Simulation summary

Formula, Space group, Case, Functional, Remark, Highest zone-center phonon [cm⁻¹], expt.
Ba₃Sc₄O₉, "R3̄, No. 148", -, MACE-MPA-0 (machine-learned potential), without LO-TO splitting, 686, -
MgInCu, "P4/nmm, No. 129", -, PET-MAD-S 1.6 (machine-learned potential), without LO-TO splitting, 253, -
Zn₂HfSiO₆, "R3, No. 146", -, SevenNet-l3i5+D3(BJ) (machine-learned potential), without LO-TO splitting, 772, -
B5N3As2, Imm2, -, PET-OMAD-S (machine-learned potential), without LO-TO splitting, 1028, -
MoRu₃Al₂, "P4/mmm, No. 123", lattice parameters set to MoRu₃Si₂ values, PET-OMAD-S (machine-learned potential), without LO-TO splitting, 367, -
r-boron nitride, -, pressurized to 1.5 GPa, rev-vdW-DF2, without LO-TO splitting, 1349, "BN (rhombohedral, ABC stacking, R3m) at ambient pressure: highest zone-centre phonon = 1366 cm⁻¹ (powder, Raman spectroscopy)"
Fe₂Co, "Cmmm, No. 65", -, PBEsol, without LO-TO splitting, 320, -
Ca₂BiSb₂, "Immm, No. 71", -, HSE06, without LO-TO splitting, 183, -
SrSe (strontium selenide), "P6₃/mmc, No. 194", -, LDA, without LO-TO splitting, 186, -
KRb₃Pd₂H₄, "Amm2, No. 38", "-2.4% uniaxial deformation along [010], cell otherwise fixed", r²SCAN, without LO-TO splitting, 1681, -
RbLiCdF6, P312, -, vdW-DF-C09, without LO-TO splitting, 432, -
SiTe, Cmc21, -2% biaxial strain in the (010) plane, HSE06+D3(BJ), without LO-TO splitting, 560, -